DFT results

compound, symmetry, system, theory, remark, result, lab value
Sb2S3, R-3c, -, PBEsol, doubtful: it relaxed to a cell whose proportions differ from the given one's by over 8%, median optical transition energy E_med 2.723 eV, -
wurtzite-stannite Ag2HgSnSe4, -, -, r²SCAN, -, average volume per atom 28 Å^3/atom, volume 27.13 Å³/atom (diffraction)
CdZn2SeTe2, "P3m1, no. 156", -0.75% uniaxial strain parallel to [11-20], MACE-MPA-0 (machine-learned potential), -, average volume per atom 30 Å^3/atom, -
CoPdNi4, "C2/m, no. 12", -3% uniaxial strain parallel to [100], PBEsol, -, distance from Pd to its farthest first-shell neighbor 2.561 Å; avg. transverse strain ε_T 1.198 %, -
ordered Hg0.5Cd0.5Se0.5Te0.5, "Pmm2, no. 25", "Pmm2 ordering, 67% unlike pairs", PBEsol, -, average volume per atom 31 Å^3/atom, -
CaIn2SnO6, "R-3, no. 148", -, PBEsol, -, static k value 10, -
ordered MgSiSb0.5P0.5As, "C2, no. 5", -, AM05, doubtful: it includes the strain energy of another functional's geometry, ΔE_f -0.2 eV per atom, -
Ca2MnBr6, "R-3, no. 148", -, HSE06, -, magnetic moment per atom 0.6 μB/atom, -